First-principles data

When 1T-zirconium(IV) sulfide [P-3m1] is calculated with GW (G₀W₀@r²SCAN), the calculated minimum direct band gap is 2.61 eV, the quasiparticle weight at the valence band maximum is 0.75, the quasiparticle residue at the bottom of the conduction band is 0.76, the bandgap calculated with spin–orbit coupling (SOC) is 1.93 eV and the calculated smallest same-k valence-to-conduction gap with SOC is 2.60 eV. Experiment gives it a band gap of 1.82 eV.
We ran HSE06 hybrid DFT on β-rubidium carbonate and found that its calculated minimum direct band gap is 5.03 eV and its bandgap calculated with spin–orbit coupling (SOC) is 5.03 eV.
When TlPb4Sb3O13 [R3m] is calculated with HSE06 hybrid DFT, the calculated minimum direct band gap is 2.45 eV, the bandgap calculated with spin–orbit coupling (SOC) is 2.20 eV and the calculated smallest same-k valence-to-conduction gap with SOC is 2.34 eV.
We ran HSE06 hybrid DFT on Ni2Mo3O8 (nickel molybdenum oxide) [P63mc] and found that its calculated minimum direct band gap is 2.79 eV.
When ScRhTe [F-43m] is calculated with HSE06 hybrid DFT, the calculated minimum direct band gap is 0.99 eV, the bandgap calculated with spin–orbit coupling (SOC) is 0.91 eV and the calculated smallest same-k valence-to-conduction gap with SOC is 0.91 eV.
When C10H8N14Zn [P-1] is calculated with HSE06 hybrid DFT, the calculated minimum direct band gap is 3.73 eV and the bandgap calculated with spin–orbit coupling (SOC) is 3.70 eV.
We ran HSE06 hybrid DFT on Bi2MgVO6 [P21/c] and found that its calculated minimum direct band gap is 2.75 eV and its bandgap calculated with spin–orbit coupling (SOC) is 2.52 eV.
We ran HSE06 hybrid DFT on cubic Ag2O [Pn-3m] and found that its calculated minimum direct band gap is 1.14 eV, its bandgap calculated with spin–orbit coupling (SOC) is 0.99 eV and its calculated smallest same-k valence-to-conduction gap with SOC is 0.99 eV. When it is measured, the band gap is 1.2 eV and the band gap is 1.2 eV (300 K).
When C6H3ONCl4 [P-1] is calculated with HSE06 hybrid DFT, the calculated minimum direct band gap is 3.35 eV and the bandgap calculated with spin–orbit coupling (SOC) is 3.15 eV.
We ran HSE06 hybrid DFT on KBaFeF6 (potassium barium iron fluoride) [P312] and found that its calculated minimum direct band gap is 5.46 eV.
When Fr2NaSb (francium sodium antimonide) [P63/mmc] is calculated with HSE06 hybrid DFT, the calculated minimum direct band gap is 0.73 eV, the bandgap calculated with spin–orbit coupling (SOC) is 0.53 eV and the calculated smallest same-k valence-to-conduction gap with SOC is 0.53 eV.
When ferric borate [Pnma] is calculated with HSE06 hybrid DFT, the calculated minimum direct band gap is 3.56 eV.
We ran HSE06 hybrid DFT on C14H10Hg2S2 [P-1] and found that its calculated minimum direct band gap is 2.42 eV, its bandgap calculated with spin–orbit coupling (SOC) is 2.35 eV and its calculated smallest same-k valence-to-conduction gap with SOC is 2.41 eV.
When ordered Mg0.5Cd0.5Br2 [C2/m] is calculated with r²SCAN+rVV10, the calculated minimum direct band gap is 3.85 eV.
When Ba6Sn2N [P21/c] is calculated with HSE06 hybrid DFT, the calculated minimum direct band gap is 0.42 eV and the bandgap calculated with spin–orbit coupling (SOC) is 0.36 eV.
When TlHg2PaCl6 [Fm-3m] is calculated with HSE06 hybrid DFT, the calculated minimum direct band gap is 2.35 eV, the bandgap calculated with spin–orbit coupling (SOC) is 2.17 eV and the calculated smallest same-k valence-to-conduction gap with SOC is 2.17 eV.
We ran HSE06 hybrid DFT on BaAl2Sb2 [R-3m] and found that its calculated minimum direct band gap is 0.73 eV, its bandgap calculated with spin–orbit coupling (SOC) is 0.05 eV and its calculated smallest same-k valence-to-conduction gap with SOC is 0.70 eV.
We ran r²SCAN+rVV10 on ordered Rb0.5Na0.5CdBr3 [R3] and found that its calculated minimum direct band gap is 2.34 eV.
When Mg2MnMoO6 [P1] is calculated with HSE06 hybrid DFT, the calculated minimum direct band gap is 1.31 eV.
We ran HSE06 hybrid DFT on PbO [P212121] and found that its calculated minimum direct band gap is 2.95 eV, its bandgap calculated with spin–orbit coupling (SOC) is 2.60 eV and its calculated smallest same-k valence-to-conduction gap with SOC is 2.75 eV. Experiment gives PbO (P4/nmm) a smallest direct gap of 2.84 eV (300 K, optical absorption). Experiment gives PbO (tetragonal, P4/nmm) a band gap of 1.9 eV (indirect).
We ran HSE06 hybrid DFT on Tl2Sr3Cl8 (thallium strontium chloride) [C2/m] and found that its calculated minimum direct band gap is 5.52 eV, its bandgap calculated with spin–orbit coupling (SOC) is 5.05 eV and its calculated smallest same-k valence-to-conduction gap with SOC is 5.22 eV.
We ran HSE06 hybrid DFT on Ca2AlWO6 [P21/c] and found that its calculated minimum direct band gap is 1.48 eV.
When TlNd(SeO4)2 [C2/m] is calculated with HSE06 hybrid DFT (remark: 4f levels left out), the calculated minimum direct band gap is 5.64 eV, the bandgap calculated with spin–orbit coupling (SOC) is 5.36 eV and the calculated smallest same-k valence-to-conduction gap with SOC is 5.60 eV.
When CuIn2GeO6 [P1] is calculated with r²SCAN+U, the calculated minimum direct band gap is 2.10 eV.